Computed values

| compound | space group | method | volume per atom [Å³/atom] | experiment |
|---|---|---|---|---|
| Ge₂N₂O | No. 36 | r2SCAN meta-GGA | 14 | volume 13.68 Å³/atom (diffraction) |